DFT results

* La1 Sc3 (No. 65): PBEsol energy of formation 0.06 eV/atom
* Ta2WAl3 (R-3m): PBEsol phonon-limited resistivity at 300 K 81.9 μΩ cm
* rock-salt ZrN (Fm-3m): r²SCAN volume 12.1 Å³/atom; vs experiment: volume 11.99 Å³/atom (diffraction)
* H1 P1 Rb1 Sc1 (No. 186): r²SCAN hole mass (harmonic mean over directions) 1.950 m_e
* Co1 Ga5 Ta2 (No. 21): r²SCAN energy of formation -0.14 eV/atom
* Al1 Cu4 Sc1 (No. 216): HSE06 volume 14.0 Å³/atom
* Ag1 O2 Y2 (No. 69): rVV10 density of states within about 0.4 eV of the Fermi level 0.211 states/eV per atom
* Cd3 Mg2 S2 Se3 (No. 8): r²SCAN longitudinal speed of sound in a polycrystal 4.203 km/s, transverse speed of sound in a polycrystal 1.984 km/s, elastic Debye temperature 223.6 K
* Ag1 Be1 Ge1 Li1 S4 (No. 82): CAM-B3LYP+SOC lowest optical phonon at the zone centre (negative if imaginary) 76.12 cm⁻¹
* Nb4 Ru1 (No. 69): HSE06 volume 16.9 Å³/atom
* Cr1 Hf1 N3 W1 (No. 156): HSE06 density of states within about 0.2 eV of the Fermi level 0.371 states/eV per atom
* Lu2Rh3Ge (R-3m): HSE06 (remark: doubtful: it includes the strain energy of another functional's geometry) energy of formation -1.09 eV/atom